DFT results

| Compound | Space group | Case | observed | Theory | Remark | V/N [A^3/atom] |
|---|---|---|---|---|---|---|
| MnCoNi2 | Pmmm | -0.8% biaxial strain in the (001) plane | - | PBE | not the ground state | 11.3 |
| BaLiCl3 | Pm-3m | - | - | r²SCAN | - | 23.2 |
| ReWO6 | P4/mmm | at a pressure of 9 GPa | - | PBE | - | 13.4 |
| ordered In0.5Ga0.5P0.5Sb0.5 | P3m1 | -2.4% isotropic strain within the (0001) plane | - | PET-OMat-S (machine-learned potential) | - | 27.1 |
| Bi2O2S | I4/mmm | - | - | SevenNet-0 (machine-learned potential) | - | 18.1 |
| Ru2PbBaO6 | P4/mmm | - | - | MACE-MPA-0 (machine-learned potential) | - | 13.1 |
| SnSrS3 | R3m | at a pressure of 3 GPa | - | rev-vdW-DF2 | - | 22.9 |
| PbHgS2 | I4/mcm | - | - | PET-OMAD-S (machine-learned potential) | - | 22.0 |
| NbPSe | Immm | +2% uniaxial strain parallel to [010] | unstrained NbPSe (Immm): volume = 17.15 Å³/atom (diffraction) | PBEsol | - | 17.2 |
| Cu2O | Pn-3m | +2.4% isotropic strain within the (110) plane | unstrained Cu2O (Pn-3m): volume = 12.97 Å³/atom (diffraction) | r²SCAN | - | 12.9 |
| WSTe | P-3m1 | - | - | PBE+D3(BJ) | - | 20.6 |
| WNi | Pmm2 | - | - | PBEsol | - | 13.1 |